Computed values

## AgCu2Pd6V3 (space group Cmmm)
PBEsol results
V/N: 13.8 Å³ per atom

## Al8Ga6Ba4SiGe (space group I-42m)
r2SCAN+D3(BJ) results
V/N: 22.2 Å³ per atom

## VTa2O6 (space group C2/m)
PBEsol results
V/N: 12.2 Å³ per atom
expt.: VTa2O6 (P42/mnm): volume = 11.05 Å³/atom (diffraction)

## LaCaBa2Te4 (space group P2/m)
BEEF-vdW results
V/N: 39.0 Å³ per atom

## Li2ZrO3 (lithium zirconate) (space group Cmmm)
rigid-ion Morse (force field) results
V/N: 11.0 Å³ per atom

## Pd2Te2SeS (space group P3m1)
r2SCAN+D3(BJ) results
V/N: 21.1 Å³ per atom

## MgRh4ZnGa2 (space group P4/mmm)
PBEsol results
V/N: 13.5 Å³ per atom

## Ni2PtB (space group Cmcm)
r²SCAN results
V/N: 10.4 Å³ per atom

## AlAgAu4Mg2 (space group R-3m)
r²SCAN results
V/N: 17.0 Å³ per atom

## SiC3N4 (space group Pm)
PET-MAD-S 1.6 (machine-learned potential) results
V/N: 7.4 Å³ per atom

## ZnNi2La2 (space group Immm)
r²SCAN results
V/N: 20.3 Å³ per atom

## Bi3ScO6 (space group R-3)
SevenNet-0 (machine-learned potential) results
V/N: 16.2 Å³ per atom

## Y3Te2S2 (space group C2/m)
PET-OMat-S (machine-learned potential) results
V/N: 28.0 Å³ per atom

## Y4Ga2Sn3Ge (space group Cm)
PBEsol results
V/N: 23.8 Å³ per atom

## Mo3GeSi5 (space group Imm2)
r²SCAN results
V/N: 13.6 Å³ per atom

## SrAs2Se4 (space group P1)
HSE06 results
V/N: 30.1 Å³ per atom

## PdTa4 (space group P-1)
r²SCAN results
V/N: 17.4 Å³ per atom

## Cu3PtY2La2 (space group Pmm2)
HISS+SOC results
V/N: 24.1 Å³ per atom

## Al2BaSe4 (space group Cccm)
PBEsol results
V/N: 28.1 Å³ per atom

## Pd5Se (space group C2/m)
r2SCAN+SOC results
V/N: 15.4 Å³ per atom

## RuTa2 (space group P4/mmm)
r2SCAN+SOC results
V/N: 16.4 Å³ per atom

## AlTaZrC (space group P6_3mc)
PBEsol results
V/N: 15.4 Å³ per atom

## EuTiO3Cl (space group C2/m)
SevenNet-l3i5 (machine-learned potential) results
V/N: 16.0 Å³ per atom

## GaTa3N (space group Cmcm)
PET-OMat-S (machine-learned potential) results
V/N: 14.6 Å³ per atom